When BaMnSnSb [Cmcm] is calculated with r2SCAN, the volume is 30.2 Å³/atom.
When monoclinic Ag₂HgSnSSe₃ [Cm, monoclinic] is calculated with PET-OMAD-S (machine-learned potential), the volume is 26.4 Å³/atom.
We ran PET-OMat-S (machine-learned potential) on Pt [Fm-3m] and found that its volume is 15.6 Å³/atom. Experiment gives Pt (Fm-3m) a volume of 15.09 Å³/atom (diffraction).
When InGeBi [Cm] is calculated with SOGGA11, the volume is 25.6 Å³/atom.